Simulation summary

DFT-PBE run on NaAlGa (No. 129) finished: theoretical electronic band gap = 0.00 eV
PBE+D3(BJ) run on β-ZrNCl, external pressure of 3 GPa (remark: without LO-TO splitting) finished: highest phonon wavenumber at q = 0 (without LO–TO splitting) = 612 cm-1; vs measured: ZrNCl (R-3m) at ambient pressure: highest zone-centre phonon 605 cm⁻¹ (Raman scattering)